Computed values

Calculations on ScMn2Ir3Si3 (Pnma) with r²SCAN yield a magnetic moment per atom of 0.8 μB per atom.
Calculations on PbHfF6(201) surface (Cmme) with r²SCAN yield a surface energy σ of 0.4 J/m^2.
With r²SCAN, we obtain for Ru3Au5 (Cmmm) a theoretical band gap Eg of 0.0 eV.
Calculations on LaBi3O6 (P6/mmm) with r2SCAN+rVV10 yield a density of 8.45 g/cm³, an E_hull (compound itself excluded from the hull) of 110 meV/atom and a crystal binding energy relative to isolated atoms of 4.77 eV per atom.
With r2SCAN+U, we obtain for CuNiO2 (Cmcm) a bulk modulus B of 184 GPa.
With r²SCAN, we obtain for Ba2CrRuO6 (Fm-3m) a largest atomic magnetic moment of 2.24 μ_B, a magnetisation μ0M of 0.00 T and a lowest energy among non-FM spin configurations, referenced to FM of -279.8 meV per magnetic atom.
Calculations on manganese ditelluride (Pnnm) with r²SCAN yield an average volume per atom of 29 Å³ per atom. Experimentally, MnTe2 (Pa-3) has a volume of 27.89 Å³/atom (diffraction).
Calculations on FeIr4Al2B(015) surface (Amm2) with r²SCAN yield a surface energy σ of 2.0 J/m^2.